DFT results

1. InBF₄ (space group #62): HSE06@PBE calculated widest gap near the Fermi level 5.544 eV, calculated gap between filled and empty levels 5.544 eV
2. MgSiO₃ (space group #12): rev-vdW-DF2 calculated widest gap near the Fermi level 4.657 eV, calculated gap between filled and empty levels 4.657 eV [experiment: MgSiO3 (enstatite, Pbca): band gap 8.8 eV (300 K, normal-incidence specular reflectance)]
3. ScCu2InO4 (space group P-3m1), neutral Cu-on-In antisite, under -1% of biaxial strain in the (0001) plane, 32-atom cell: optB88-vdW calculated widest gap near the Fermi level 0.757 eV, calculated gap between filled and empty levels 0.054 eV
4. MgCdS₂ (space group #123): HSEsol calculated widest gap near the Fermi level 1.084 eV, calculated gap between filled and empty levels 1.084 eV
5. M'-YTaO₄, Hf atom occupying an Y lattice site, dopant: Hf, 25%: PBEsol calculated widest gap near the Fermi level 3.381 eV, calculated gap between filled and empty levels 0.030 eV [experiment: undoped YTaO4 (P2/c): band gap 5.1 eV (powder, absorption edge and luminescence excitation)]
6. inverse spinel Cd₂SnO₄ (space group #74), Bi atom occupying a Cd lattice site (4-fold site), 1/8 substitution: PBE calculated widest gap near the Fermi level 0.896 eV, calculated gap between filled and empty levels 0.000 eV
7. wurtzite SiC, neutral H interstitial defect, simulation box of 48 atoms: HSE06@PBE calculated widest gap near the Fermi level 1.464 eV, calculated gap between filled and empty levels 1.131 eV, net spin moment of the cell 1 μB, largest spin moment on one atom 0.169 μB [experiment: undoped SiC (2H, P63mc): band gap 3.3 eV]
8. InGaAl2O6 (space group R3), Mg substituting for In, 1 in 4: PBE calculated widest gap near the Fermi level 3.274 eV, calculated gap between filled and empty levels 0.000 eV
9. SrCaAsI (space group #25), biaxially strained by +1% in the ordered crystal's own (001) plane: HSEsol calculated widest gap near the Fermi level 1.267 eV, calculated gap between filled and empty levels 1.267 eV
10. SnGeSi (space group #156), Al atom occupying a Ge lattice site (next to 3 Ge and 1 Si), 1/12 substitution: B3LYP calculated widest gap near the Fermi level 0.271 eV, calculated gap between filled and empty levels 0.000 eV
11. Ag3VO4 (space group P-1), Pb substituting for Ag (4-fold site), 1 in 12: PBEsol calculated widest gap near the Fermi level 0.347 eV, calculated gap between filled and empty levels 0.000 eV
12. wurtzite MgTe, ε_biaxial = -0.5%, strain plane (0001): HSE06@PBE calculated widest gap near the Fermi level 3.203 eV, calculated gap between filled and empty levels 3.203 eV [experiment: unstrained MgTe (β, wurtzite, P63mc): band gap 3.49 eV (direct)]